First-principles data

With GLLB-SC, we obtain for Zn2HgCdS4 (space group P3m1) a hole conductivity effective mass (directional harmonic mean) of 0.441 mₑ.
With DFT (r2SCAN), we obtain for Al2Nb3Ti3C4 (space group P-3m1) (biaxial ε∥ = +1%, (0001) plane) a lattice strain Δd/d0 of the (0001) planes of -0.588 %.
With EAM (force field), we obtain for Al2CuPt (space group P4mm) (remark: doubtful: it relaxed to a cell whose proportions differ from the given one's by over 8%; without LO-TO splitting) an ω_max(Γ) of 294 cm⁻¹.
With DFT (r2SCAN), we obtain for Al6N5Sb (space group Cm) a formation energy per atom of -0.98 eV per atom.
With PET-OMat-S (machine-learned potential), we obtain for Fe4STe3 (space group Pmm2) (biaxial ε∥ = -1%, (100) plane) an average volume per atom of 21.4 Å^3/atom.
With GW (G₀W₀@PBE), we obtain for rock-salt SrS (P = 4.5 GPa) a computed direct band gap of 4.406 eV. Experimentally, SrS (NaCl type, Fm-3m) at ambient pressure has a smallest direct gap of 4.83 eV (single crystal, 2 K, direct gap at X point).
With DFT (r2SCAN), we obtain for TiSiO4 (space group C2/m) (uniaxial [010] strain of +1.5%) an effective mass of electrons of 1.33 mₑ.
With PET-OMAD-S (machine-learned potential), we obtain for Ge4TeSe3 (space group R3m) an average volume per atom of 23.5 Å^3/atom.
With DFT (PBE), we obtain for PtIrTi2Si4 (space group Pm) (remark: doubtful: it includes the strain energy of another functional's geometry) a formation energy per atom of -0.52 eV per atom.
Calculations on Hf4Sn2SiGeO16 (space group P-4m2) with DFT (r2SCAN) yield a computed direct band gap of 3.972 eV.
With DFT-LDA, we obtain for NiPtTi2Si4 (space group Pm) an electronic density of states near the Fermi level (within about 0.2 eV) of 0.323 states/eV per atom.
Calculations on HgCdPCl (space group Pmm2) (biaxial ε∥ = +1.2%, (010) plane) with PBE+D3(BJ) (remark: without LO-TO splitting) yield an ω_max(Γ) of 371 cm⁻¹.
Calculations on Zn4RbAs3 (space group P4/mmm) (uniaxial [110] strain of +0.8%) with DFT (PBEsol) yield an average volume per atom of 21.8 Å^3/atom. Experimentally, unstrained Zn4RbAs3 (P4/mmm) has a volume of 22.52 Å³/atom (200 K, diffraction).
With DFT (r2SCAN), we obtain for sudburyite (PdSb) (space group P6_3/mmc) (remark: doubtful: it includes the strain energy of another functional's geometry) a formation energy per atom of -0.43 eV per atom.
With PBE+U, we obtain for V4SnO12 (space group C2) an average volume per atom of 15.8 Å^3/atom.
With optB88-vdW, we obtain for WNbS2Se2 (space group P-6m2) a computed band-gap energy of 0.00 eV.